Computed values

Task: estimate the DFT (r2SCAN) result for Zr8O2N3 (C2/m) (remark: without scattering by electrons; metallic, and in good metals electrons carry most of the heat; the lattice part leaves out scattering by electrons, so may be too high).
Answer: electronic thermal conductivity from the Wiedemann–Franz law at 300 K 9.10 W/m-K, a-axis lattice thermal conductivity at 300 K (r2SCAN, phonon BTE) 13.48 W/m-K, r2SCAN lattice thermal conductivity κL in the b direction at 300 K from the phonon Boltzmann equation 14.78 W/m-K, phonon thermal conductivity along the c axis at 300 K from r2SCAN Boltzmann transport calculations 15.04 W/m-K, isotopically pure average lattice thermal conductivity at 300 K (r2SCAN, BTE) 15.75 W/m-K and largest principal value of the r2SCAN BTE lattice thermal conductivity tensor at 300 K 15.23 W/m-K

Q: What does DFT (PBEsol) give for kotulskite (PdTe) (P63/mmc) (wavelength: 633, thickness: 10)?
A: The volume-normalized absorption cross-section of a small spherical particle in water, averaged over λ = 400–700 nm is 32.7 μm² per μm³, the volume-normalized absorption cross-section of a small spherical particle in water, averaged over λ = 700–1350 nm is 3.4 μm² per μm³ and the mean imaginary relative permittivity ε″ due to interband transitions in the 800–2500 nm range is 40.9.

Q: What does DFT (r2SCAN) give for the (310) surface of zircon-type thulium vanadate?
A: The specific surface energy is 0.85 J/m^2.

Task: estimate the r2SCAN+rVV10 result for 1T-chromium ditelluride.
Answer: volumetric mass density 6.54 g cm⁻³, energy above the lowest-energy combination of other phases 18 meV/atom, cohesive energy Ec 3.28 eV/atom and N(EF) 0.43 per eV per atom

Task: estimate the r2SCAN+U result for monoclinic lanthanum(III) molybdate (C2/c).
Answer: mean atomic volume 15.2 A^3/atom
In the lab, it shows a volume of 15.21 Å³/atom (diffraction).

Task: estimate the DFT (r2SCAN) result for the (21-31) surface of rhombohedral Sc2Cu17 (R-3m).
Answer: specific surface energy 1.60 J/m^2

Task: estimate the DFT (r2SCAN) result for rhombohedral Y4GeTe3 (R-3m).
Answer: Fermi velocity (RMS average) 5.56 10⁵ m/s, ωp,a 3.55 eV, ωp,b 3.55 eV and plasma frequency ωp along c 2.64 eV

Task: estimate the DFT (r2SCAN) result for the (10-2) surface of triclinic bismuth niobate (P-1).
Answer: specific surface energy 0.69 J/m^2